{"formula": "ordered Al0.5In0.5GaS2Se", "sg": "P1", "case": "+0.8% uniaxial strain along [010]", "xc": "HSE06 hybrid DFT", "volume [Å³/atom]": 24.5}
{"formula": "ordered In0.25Al0.75P0.75As0.25", "sg": "Pmm2", "case": "+1.5% biaxial strain in the (001) plane, other dimensions held", "xc": "HISS", "calculated E_g^dir [eV]": 2.522}
{"formula": "MgNi2Sb", "sg": "Fm-3m", "xc": "BEEF-vdW", "volume [Å³/atom]": 14.9, "experimental value": "volume = 13.84 Å³/atom (diffraction)"}
{"formula": "Re3Si4", "sg": "I4/mmm", "case": "at 8 GPa", "xc": "SG4", "volume [Å³/atom]": 12.6}
{"formula": "LiTe2V", "sg": "P6_3/mmc", "xc": "RPA@r2SCAN", "E_form [eV per atom]": -0.66}
{"formula": "Al2AuY", "sg": "Cmcm", "xc": "r2SCAN+SOC", "E_form [eV per atom]": -0.77}
{"formula": "HfSiO4", "sg": "I-4m2", "xc": "HSE06 hybrid DFT", "volume [Å³/atom]": 22.8, "experimental value": "HfSiO4 (I41/amd): volume = 10.73 Å³/atom (diffraction)"}
{"formula": "Ni2P2Zr", "sg": "I4/mmm", "case": "-0.5% biaxial strain in the (100) plane", "xc": "DFT-LDA", "DOS near E_F (about ±0.2 eV) [states/eV per atom]": 0.373}
{"formula": "TiIr4Pt", "sg": "F-43m", "xc": "r2SCAN meta-GGA", "lowest zone-center optical phonon frequency (negative if imaginary) [cm⁻¹]": -109.7}
{"formula": "AsCsP2Zn4", "sg": "P4/mmm", "xc": "HSE06 hybrid DFT", "calculated E_g^dir [eV]": 0.866}
{"formula": "Ca3SeTe2", "sg": "Immm", "xc": "DFT (PBEsol)", "remark": "without LO-TO splitting", "highest-frequency Γ mode without LO–TO splitting [cm⁻¹]": 197}
{"formula": "B2CrRe", "sg": "Amm2", "xc": "AM05", "DOS near E_F (about ±0.2 eV) [states/eV per atom]": 0.601, "average Fermi velocity [10⁵ m/s]": 4.323}
{"formula": "TiNb2Mn3", "sg": "P4/mmm", "xc": "PBEsol+DMFT", "largest long-lived d-shell local moment in the paramagnetic state [Bohr magnetons]": 0.245, "maximum short-time (τ = 0) d-shell moment [Bohr magnetons]": 1.884, "quasiparticle mass enhancement 1/Z": 1.350}
{"formula": "In3GaSe2S2", "sg": "R3m", "case": "at 6 GPa", "xc": "HSE06+D3(BJ)", "remark": "without LO-TO splitting", "highest-frequency Γ mode without LO–TO splitting [cm⁻¹]": 331}
{"formula": "La2YMoO6", "sg": "P1", "xc": "CHGNet 0.3.0 (machine-learned potential)", "remark": "not the ground state", "Hill shear modulus [GPa]": 24.16, "Young's modulus E in the Hill approximation [GPa]": 66.95, "max. Γ phonon freq. (computed cell) [cm⁻¹]": 466.3, "mixing enthalpy with respect to R-3 Y3MoO6 and R-3 La3MoO6 [meV per atom]": 4.289, "Hill-averaged Poisson ratio": 0.386, "speed of sound (longitudinal, polycrystalline) [km s⁻¹]": 4.734}
{"formula": "BCl2CsO3Zn2", "sg": "R32", "xc": "r2SCAN+D3(BJ)", "E_form [eV per atom]": -2.05}
{"formula": "Ag2ZnSiS2Se2", "sg": "Fmm2", "xc": "MACE-MPA-0 (machine-learned potential)", "volume [Å³/atom]": 23.3}
{"formula": "Ba4BiBrTe2", "sg": "I4/mmm", "xc": "DFT (PBEsol)", "single-crystal elastic constant C13 [GPa]": 7.58, "single-crystal elastic constant C33 [GPa]": 62.49, "single-crystal elastic constant C44 [GPa]": 9.68, "Hill-averaged Poisson ratio": 0.262, "speed of sound (longitudinal, polycrystalline) [km s⁻¹]": 3.013, "speed of sound (shear waves, polycrystal) [km s⁻¹]": 1.712}
{"formula": "ordered Hg0.25Mg0.75S0.75Se0.25", "sg": "R3m", "xc": "HSE06 hybrid DFT", "E_form [eV per atom]": -1.20}
{"formula": "Ag2CrS4Ti", "sg": "P2/m", "xc": "PBEsol+DMFT", "largest long-lived d-shell local moment in the paramagnetic state [Bohr magnetons]": 3.002, "maximum short-time (τ = 0) d-shell moment [Bohr magnetons]": 3.255}
{"formula": "AsRhZr", "sg": "F-43m", "xc": "r2SCAN meta-GGA", "calculated E_g^dir [eV]": 1.657}
{"formula": "ordered Sc0.5Ga0.5N", "sg": "P3m1", "case": "-4.5% uniaxial strain along [1-100], other dimensions held", "xc": "DFT (PBEsol)", "strain-induced change in total energy [meV per atom]": 22.66, "uniaxial stress (+ tensile, − compressive) [GPa]": -12.35}
{"formula": "ordered MgSiP1.5Sb0.5", "sg": "C2", "xc": "DFT (PBEsol)", "E_form [eV per atom]": -0.29}
{"formula": "Be2P4PbSi", "sg": "I-4", "xc": "r2SCAN meta-GGA", "calculated E_g^dir [eV]": 0.942}
{"formula": "Ni3In2Se2", "sg": "R-3m", "case": "-0.75% biaxial strain in the (11-20) plane", "xc": "r2SCAN meta-GGA", "strain component in the direction normal to (11-20) [%]": 0.716}
{"formula": "LuNi4Sn", "sg": "F-43m", "xc": "r2SCAN meta-GGA", "lattice parameter along the a axis [Å]": 6.927, "density [g/cc]": 10.56, "average nearest-neighbor distance ⟨d_NN⟩ [Å]": 2.585, "experimental value": "a = 6.981 Å (diffraction)"}
{"formula": "ordered Mg0.5Zn0.5Se", "sg": "R3m", "case": "-3% biaxial strain in the (0001) plane", "xc": "optPBE-vdW", "volume [Å³/atom]": 24.4}
{"formula": "Hg2Mg2Se3Te", "sg": "P-4m2", "case": "-1.6% biaxial strain in the (100) plane", "xc": "r2SCAN meta-GGA", "strain-induced change in total energy [meV per atom]": 3.280, "average in-plane normal stress (+ tensile, − compressive) [GPa]": -1.116}
{"formula": "ScCu2GaO4", "sg": "P-3m1", "xc": "DFT (PBEsol)", "K_0 [GPa]": 155}
{"formula": "AsGaO4", "sg": "Cmmm", "xc": "HSE06 hybrid DFT", "remark": "doubtful: it includes the strain energy of another functional's geometry", "E_form [eV per atom]": -1.54, "experimental value": "AsGaO4 (P3121): formation enthalpy = -240.6 kcal/mol (298 K)"}
{"formula": "SeSiZr3", "sg": "Cmcm", "case": "+2.4% biaxial strain in the (001) plane", "xc": "DFT-LDA", "calculated band gap [eV]": 0.00}
{"formula": "Sr4SbAs", "sg": "Cmcm", "xc": "PET-OMAD-S (machine-learned potential)", "E_form [eV per atom]": -0.87}